Calculated properties

Li3SbS4 [Pmn21] by rev-vdW-DF2 -> ρ 2.58 g/cm³
K3MoO3(PO4) [C2/m] by hybrid DFT (HSE06) -> theoretical min. direct gap 4.90 eV
TaSe2 [I4/m] by a learned potential, which relaxed it where DFT didn't -> equilibrium volume predicted by a machine-learned interatomic potential 23.93 Å³/atom, MLIP formation energy of the MLIP-relaxed structure -0.805 eV/atom, energy above hull after MLIP-only relaxation 147 meV atom⁻¹
SrCaNF [R3m], gap: G0W0 by the Bethe-Salpeter equation (on r2SCAN's bands) -> S1 exciton binding energy (BSE) 0.386 eV, energy difference ΔE between the first non-dark singlet state and the lowest singlet state 0.000 meV, singlet–triplet energy gap ΔEST 89.4 meV
Zr2P3Se [P4mm] by r2SCAN+rVV10, from the Fermi surface -> average Drude plasma frequency 4.77 eV
Zn₂In₂S₅ [R3m] by r2SCAN+rVV10 (remark: or more) -> largest principal effective mass of holes 50 m₀
CsTa(BO₃)₂ [R3̄m] by DFT (r2SCAN) -> formation enthalpy -2.63 eV/atom
CaIn₂Sn [P4/mmm] by r2SCAN, for the best-conducting or the mean polarisation -> energy ħω_pl of the lowest plasma resonance (highest-conductivity or mean polarisation) 12.22 eV
MgS₂ [Pa3̄], temperature: 300, doping: 20 by scattering in proportion to the density of states in r2SCAN -> Seebeck coefficient α with DOS-proportional scattering at an n-type carrier density of 10²⁰ cm⁻³ and 300 K -211 μV/K, p-type Seebeck coefficient S (10²⁰ cm⁻³, 300 K, DOS-proportional scattering) 237 μV/K
cobalt phosphosulfide [P2/m] by hybrid DFT (HSE06) -> theoretical energy gap 0.00 eV; vs experiment: CoPS (pyrite-type derivative, tetragonal): band gap 0.4 eV (298 K)
TaNi₂Pt [I4/mmm] by DFT (r2SCAN) -> ρ 15.41 g/cm³, energy above the convex hull of competing phases 53 meV atom⁻¹, cohesive energy (E_coh) 6.22 eV/atom, electronic DOS g(EF) 0.36 per eV per atom
CuZnSn3P5 [C2] by a learned potential, on a structure that the potential relaxed and DFT didn't -> volume of the MLFF-optimized structure without DFT optimization 22.33 Å³/atom, formation energy from a machine-learning potential on its own relaxed structure without DFT relaxation -0.158 eV/atom, MLIP energy above competing phases (MLIP-relaxed structure, no DFT relaxation) 8 meV atom⁻¹
LaBi2TaO7 [Imma] by DFT (r2SCAN) -> high-frequency dielectric constant ε∞ (r2SCAN) 5.83
Ca2HfP2Br2 [R-3m] by r2SCAN+rVV10 -> lightest principal electron mass 0.30 m₀, heaviest principal electron mass 12.49 m₀, DOS effective mass of electrons mde 2.25 m₀, interband spacing to the next-higher band at the electron band edge 2.44 eV, smallest vertical gap to the next band up among states near the conduction band edge 2.37 eV, energy of the lowest opposite-spin conduction state above the conduction band minimum 0.00 eV
thallium(I) borohydride [F4̄3m] by r2SCAN+rVV10 -> average volume per atom 12.6 Å³/atom
Ti₄GaN₂H [P3m1] by DFT (PBEsol) -> average volume per atom 10.9 Å³/atom
CsSb2 [C2/m] by r2SCAN+rVV10 -> formation enthalpy -0.43 eV/atom
Li3HSe [P63/mmc] by hybrid DFT (HSE06) -> theoretical energy gap 3.99 eV
AgCuWSe₄ [I222] by r2SCAN+D4 -> ρ 6.27 g/cm³, energy above the convex hull of competing phases 36 meV atom⁻¹
LaIn₃Te₄ [Pm3̄m] by DFT (PBEsol) -> ωln 6.3 meV, clean-limit London penetration depth 64 nm, ξ0 (clean limit) 337 nm, relative width of the superconducting gap distribution on the Fermi surface 31 %, λep⟨(ħω)²⟩ 42 meV²
CaCuZn₄ [P6̄m2] by DFT (r2SCAN) -> formation enthalpy -0.25 eV/atom
CaCd₃ [Pm3̄m] by DFT (PBE) -> average volume per atom 25.5 Å³/atom
KBa₄Nb₃S₁₂ [P6₃] by DFT (r2SCAN) -> average volume per atom 32.6 Å³/atom
BaRu₂Sb₂ [I4/mmm] by DFT (r2SCAN) -> fraction of incident solar radiation absorbed by a flat surface 53 %, Q_LSP (−ε′/ε″) at 633 nm 0.00, reflectivity at 633 nm 47 %, visible light transmission (VLT) at 10 nm film thickness 30 %, polarised reflectance contrast ΔR at 633 nm 6 points, mean imaginary relative permittivity ε″ due to interband transitions in the 800–2500 nm range 17.5
ReTc₂C [P6̄m2] by DFT (r2SCAN) -> ωln 26.3 meV, λL (clean limit, r2SCAN) 45 nm, r2SCAN superconducting coherence length in the clean limit 624 nm, λ⟨ω²⟩ (r2SCAN) 528 meV²
Na₁₁Li₂Bi [P4/mmm] by DFT (r2SCAN) -> net spin moment 0.00 Bohr magnetons per atom
Zr₈Ti₂Sb₇ [P3̄1m] by DFT (r2SCAN) -> ρ 7.54 g/cm³, energy above the convex hull of competing phases 12 meV atom⁻¹, cohesive energy (E_coh) 5.05 eV/atom, electronic DOS g(EF) 0.63 per eV per atom
CeZr2O6 [Pca21] by DFT (PBEsol) -> formation enthalpy -3.48 eV/atom
SrInGa₂Pb [I4̄m2] by DFT (r2SCAN) -> highest Γ-point phonon frequency without LO–TO splitting 225 1/cm, frequency of the lowest-lying optical mode 53 1/cm, vibrational frequency of strontium moving in phase with its own copies 68 1/cm
Li₂AlBS₄ [I4̄], wavelength: 1064 by crystal optics for second-harmonic generation (r2SCAN's bands, shifted to HSE06's gap) -> birefringence value (Δn) at λ = 1064 nm 0.037, shortest phase-matching SHG output wavelength 654 nm
RbAu(IO₃)₄ [C2] by hybrid DFT (HSE06) -> theoretical energy gap 3.73 eV; vs experiment: band gap 2.5 eV
PbSnTe₂ [R3̄m] by r2SCAN+rVV10 -> theoretical energy gap 0.53 eV